Simulation summary

crystal	symmetry	system	theory	remark	formation energy [eV per atom]	lab value
PtPdTe₂	P-3m1	superlattice, 1/1 stacking	DFT (r2SCAN)	-	-0.30	-
TiGeO₄	I4₁/amd	-	TM	doubtful: it includes the strain energy of another functional's geometry	-2.32	-
Pt2Mo-type MoNi2	Immm	-	mBEEF	-	-0.05	-
Ru₄SiGe	Pmc2₁	superlattice, 1/1 stacking	r2SCAN+D3(BJ)	-	-0.27	-
CdI2-type silicon disulfide	P-3m1	-	PET-OMAD-S+D3(BJ) (machine-learned potential)	-	-0.82	SiS2 (Ibam): formation enthalpy -250.6 kJ/mol (298 K)
CaBaSeTe	P2₁/m	-	PET-OMAD-S (machine-learned potential)	-	-1.84	-
Ir₇Ni₂CoFe₂	Cmmm	superlattice, 1/1 stacking	DFT (PBEsol)	-	-0.01	-
AlInPSb	P-4m2	-	DFT (PBEsol)	-	-0.17	-
Zr2CuAsP	P3m1	4 + 4 superlattice	DFT (PBEsol)	-	-1.00	-
Ag₂Ca	P6/mmm	-	SevenNet-0 (machine-learned potential)	-	-0.29	Ag2Ca (Imma): formation enthalpy -72 kJ/mol (by solution calorimetry)
MoWIr2Co4	Cm	2 + 2 superlattice	MACE-MPA-0 (machine-learned potential)	-	-0.14	-
V2MnAl	P42/mmc	-	DFT (r2SCAN)	-	-0.13	-
Al₄PdNiMn₂	Pmmm	superlattice, 1/1 stacking	LAK	doubtful	-0.46	-
Au₂WTaZr₄	P4/mmm	superlattice, 1/1 stacking	DFT (r2SCAN)	-	-0.26	-
PdPtAuZn	P4/mmm	1 + 1 superlattice	DFT (PBEsol)	-	-0.29	-
Zn2GaMg	C2/m	-	MACE-MPA-0 (machine-learned potential)	-	-0.04	-
MnRhZn2	P4/mmm	-	DFT (PBEsol)	-	-0.17	-
RuSiTe₄	P2₁/c	superlattice, 1/1 stacking	DFT (PBEsol)	-	-0.07	-
IrCoTa	Pmma	superlattice, 2/2 stacking	DFT (PBEsol)	-	-0.44	-
MnCoN2	P-4m2	1 + 1 superlattice	RPA@r2SCAN	-	0.03	-
Cu₄Pt₃Pd₃	P2/c	superlattice, 2/2 stacking	DFT (PBEsol)	-	-0.05	-
Mn2Cu5Ni5	Pmm2	1 + 1 superlattice	hybrid DFT (HSE06)	not the ground state; doubtful: it includes the strain energy of another functional's geometry	0.03	-
Mo₂SiP	P2₁/c	superlattice, 2/2 stacking	hybrid DFT (HSE06)	-	-0.45	-
TiZrTe₄	P2/m	-	vdW-DF-C09	doubtful: it includes the strain energy of another functional's geometry	-0.80	-
NbS₂H	R3m	-	rVV10	-	-0.94	-
CdMgMo₆	P-4m2	superlattice, 2/2 stacking	DFT (PBEsol)	-	0.30	-
BaPtGaSn2	I4mm	-	DFT (r2SCAN)	-	-0.75	-
NiMnN	P2₁2₁2	superlattice, 2/2 stacking	DFT (r2SCAN)	doubtful: it includes the strain energy of another functional's geometry	-0.13	-
InTi₂Hf₂	Pmmn	superlattice, 2/2 stacking	DFT (r2SCAN)	-	-0.09	-
PbAg₂S₃	Cmc2₁	-	DFT (PBEsol)	-	-0.09	-
LiNaTaNbSe6	Amm2	2 + 2 superlattice	DFT (r2SCAN)	-	-0.85	-
GaInAl₂Mn₄	P4/mmm	superlattice, 2/2 stacking	DFT (r2SCAN)	doubtful	-0.17	-